We ran DFT (PBE) on NaMgAs (space group P4/nmm) (under biaxial strain of -2.4% in the (001) plane) and found that its lattice constant a is 4.313 Å, its c is 7.276 Å, its theoretical density is 2.999 g/cc, its nearest-neighbor distance averaged over all atoms is 2.796 Å, its minimum first-shell distance around Mg is 2.687 Å and its distance from magnesium to the furthest atom in its first coordination sphere is 2.687 Å. When unstrained NaMgAs (P4/nmm) is measured, a = 4.417, c = 7.13 Å (diffraction).
When Zn3PAs (space group Cmme) is calculated with hybrid DFT (HSE06), the calculated electronic band gap is 0.00 eV.
When GeSb2Se4 (space group I-4m2) is calculated with DFT (PBEsol), the ΔHf is -0.18 eV/atom.
We ran DFT (PBEsol) on ordered Mo0.5W0.5 (space group P4/mmm) and found that its density of states within about 0.2 eV of the Fermi energy is 0.809 states/eV per atom and its average vF is 6.664 10⁵ m/s.
When epsilon-titanium dihydride (under biaxial strain of -1% in the (110) plane) is calculated with DFT-LDA, the average volume per atom is 6.8 Å³/atom. In experiments on unstrained TiH2 (I4/mmm), the volume is 7.25 Å³/atom (diffraction).
When Cd3SSeTe (space group P3m1) is calculated with PW91, the average volume per atom is 30.6 Å³/atom.
When RuNi (space group R-3m) (under biaxial strain of +1.5% in the (0001) plane) is calculated with PET-MAD-S 1.6 (machine-learned potential), the average volume per atom is 12.4 Å³/atom.
When MgZnO2 (space group R-3m) is calculated with DFT (r2SCAN) (remark: doubtful: it includes the strain energy of another functional's geometry), the total energy with respect to the Cmmm (form 1) structure is -32.92 meV/atom.
We ran DFT (PBEsol) on PdNiGe2 (space group Pmn21) (ε_[001] = +2%, uniaxial) and found that its average volume per atom is 14.6 Å³/atom.
When cesium silver indium chloride double perovskite (at 0.5 GPa) is calculated with PBE0@PBE, the calculated electronic band gap is 3.12 eV.
When ordered Mg0.25Zn0.75S (space group P3m1) is calculated with DFT (PBEsol), the static εr is 8.4.
When hcp tin (space group P63/mmc) (at 4.5 GPa) is calculated with DFT (PBE), the calculated electronic band gap is 0.00 eV. In experiments on Sn (α) at ambient pressure, the band gap is 0.0 eV (0 K, direct).
We ran DFT (r2SCAN) on ordered Ga0.625Al0.375Te (space group P3m1) (remark: doubtful: it includes the strain energy of another functional's geometry) and found that its ΔHf is -0.45 eV/atom.
We ran DFT-LDA on Ag2CuSn (space group P21/m) and found that its minimum first-shell distance around Ag is 2.673 Å and its distance from silver to the furthest atom in its first coordination sphere is 3.178 Å.
We ran DFT (PBEsol) on AgCu3As4S4 (space group Pm) (under biaxial strain of -2% in the (001) plane) and found that its average volume per atom is 19.4 Å³/atom.
We ran DFT-LDA on Mn3Co3Pt2 (space group P4mm) (ε_biax = +2% in the (001) plane, all other strains zero) (remark: not the ground state) and found that its density of states within about 0.2 eV of the Fermi energy is 1.044 states/eV per atom, its spin polarization ratio near the Fermi energy is -39.90 % and its maximum site-projected spin moment is 3.546 μB.